DFT results

Q: What does LDA give for half-Heusler TiPtGe?
A: The volume is 17 Å³ per atom.

Task: estimate the PBEsol result for SrMg2PtCd [I4mm].
Answer: resistivity times mean free path, ρλ (in the basal plane) 13.98 10⁻¹⁶ Ω m², resistivity times mean free path, ρλ (along c) 13.97 10⁻¹⁶ Ω m², Poisson's ratio (Hill average) 0.324, longitudinal speed of sound in a polycrystal 3.476 km/s, transverse speed of sound in a polycrystal 1.775 km/s and elastic Debye temperature 205.7 K

Task: estimate the SOGGA result for monoclinic calcium pyroantimonate (Ca2Sb2O7) [C2/m, no. 12].
Answer: volume 16 Å³ per atom
As measured, Ca2Sb2O7 (Fd-3m) has a volume of 12.27 Å³/atom (diffraction).

Task: estimate the vdW-DF3-opt2 result for Sn3SiGe4 [Cm] (-3% uniaxial strain along [001]).
Answer: density of states within about 0.2 eV of the Fermi level 0.106 states/eV per atom

Q: What does DD-r²SCANH give for Sr2ZnO2Br2 [C2/m]?
A: The computed smallest direct gap is 6.529 eV.

Task: estimate the WC result for tetragonal RhNiHg2 [P4/mmm, no. 123].
Answer: computed band gap 0.0 eV

Q: What does PET-OMAD-S (machine-learned potential) give for Pt3Pd [I4/mmm] (-1.5% biaxial strain in the (001) plane) (remark: without LO-TO splitting)?
A: The highest zone-center phonon is 208 cm⁻¹.

Q: What does optB88-vdW give for monoclinic LiCa2La3Co3Cu3 [C2, no. 5] (remark: doubtful: it includes the strain energy of another functional's geometry)?
A: The formation energy is 0.0 eV per atom.

Task: estimate the PET-OMat-S (machine-learned potential) result for MnFe2Ni3 [P4/mmm].
Answer: formation energy 0.0 eV per atom

Task: estimate the r2SCAN result for Ca2Ge3O8 [C2/m].
Answer: electron effective mass 0.39 electron masses

Q: What does PBEsol give for hexagonal Ag5Si [P-62m, no. 189]?
A: The formation energy is 0.1 eV per atom.

Q: What does WC give for Ca2Cu2Sn [Cmmm] (on the lattice of Y2Cu2Sn)?
A: The density of states within about 0.2 eV of the Fermi level is 0.523 states/eV per atom.

Task: estimate the LDA result for tetragonal FeCo2AlC [P4/mmm, no. 123] (+2% biaxial strain in the (100) plane).
Answer: density of states within about 0.2 eV of the Fermi level 0.931 states/eV per atom, spin polarisation near the Fermi level -25.54 % and largest spin moment on one atom 0.408 μB

Q: What does optB88-vdW give for cubic Lu3YO [Pm-3m, no. 221] (at 0.5 GPa)?
A: The volume is 22 Å³ per atom.

Task: estimate the HSE06 result for Sr2Fe2OS2Cl2 [I4/mmm] (+2% uniaxial strain along [001]) (remark: doubtful).
Answer: computed band gap 1.9 eV

Q: What does PBEsol give for monoclinic Bi4As2SeS3 [Cm, no. 8]?
A: The shear modulus (Hill average) is 21.79 GPa, the Young's modulus (Hill average) is 55.31 GPa, the highest zone-centre vibration of the computed cell is 265.5 cm⁻¹, the energy of mixing from Bi2AsS2 and Bi2AsSe2 in the C2/m structure is 3.386 meV/atom, the Poisson's ratio (Hill average) is 0.269 and the longitudinal speed of sound in a polycrystal is 3.010 km/s.

Q: What does r2SCAN give for orthorhombic ScCuSe2 [Pnma, no. 62]?
A: The hole mass (harmonic mean over directions) is 0.368 m_e.

Task: estimate the r2SCAN result for orthorhombic ZrV2C [Cmcm, no. 63].
Answer: volume 13 Å³ per atom

Q: What does PBEsol give for orthorhombic CaMgAu2Ga [F222, no. 22]?
A: The density of states within about 0.4 eV of the Fermi level is 0.444 states/eV per atom and the highest zone-centre vibration of the computed cell is 274.5 cm⁻¹.

Q: What does PBEsol give for Mg5STe4 [I-4m2]?
A: The hole mass (harmonic mean over directions) is 0.458 m_e, the shear modulus (Hill average) is 12.16 GPa, the Young's modulus (Hill average) is 33.05 GPa, the elastic constant C11 is 61.25 GPa and the elastic constant C12 is 26.16 GPa.

Task: estimate the PBEsol result for orthorhombic silver aluminate (AgAlO2) [Pna2_1, no. 33] (+4.5% uniaxial strain along [001], other dimensions held) (remark: doubtful).
Answer: mean electronic relative permittivity 4.579 and long-wavelength refractive index (mean over directions) 2.140

Q: What does LDA give for monoclinic Be2Si2P3Sb [C2, no. 5]?
A: The volume is 18 Å³ per atom.

Q: What does PBEsol+DMFT give for tetragonal TiRhAg2Al8 [P422, no. 89]?
A: The largest lasting moment of a d shell in the paramagnet is 0.260 μB, the largest instantaneous moment of a d shell is 1.671 μB and the mass enhancement of the quasiparticles is 1.093.

Q: What does OFR2 give for rhombohedral Rb3Ag3Sb2 [R-3m, no. 166]?
A: The volume is 33 Å³ per atom.

Q: What does PBEsol give for wurtzite InP [P63mc] (+1.5% shear strain between [11-20] and [0001])?
A: The energy relative to the unstrained cell is 0.466 meV/atom and the shear stress is 0.400 GPa.

Task: estimate the r2SCAN result for LiNi [R-3m] (on the lattice of MgNi).
Answer: mean distance to the nearest neighbour 2.585 Å and mean distance from the Li site to its first shell of neighbours 2.863 Å

Q: What does r2SCAN give for rhombohedral Cd3HgS3Se [R3m, no. 160]?
A: The formation energy is -0.7 eV per atom.

Q: What does OFR2 give for NiAu3 [I4/mmm]?
A: The volume is 16 Å³ per atom.

Q: What does PBEsol give for trigonal V2PdCuS4 [P-3m1, no. 164] (remark: without LO-TO splitting)?
A: The highest zone-center phonon is 539 cm⁻¹.

Q: What does optB88-vdW give for orthorhombic Ir6Zn3AlGa2 [Immm, no. 71] (remark: doubtful: it includes the strain energy of another functional's geometry)?
A: The formation energy is -0.4 eV per atom.

Q: What does SevenNet-0 (machine-learned potential) give for monoclinic Ga3AlN3As [Pm, no. 6] (-1.2% biaxial strain in the (001) plane) (remark: doubtful: it relaxed to a cell whose proportions differ from the given one's by over 8%)?
A: The lowest optical phonon at the zone centre (negative if imaginary) is 73.00 cm⁻¹.

Q: What does PBEsol give for V2B3 [Cmcm] (+1% uniaxial strain along [100]) (remark: without LO-TO splitting)?
A: The highest zone-center phonon is 947 cm⁻¹.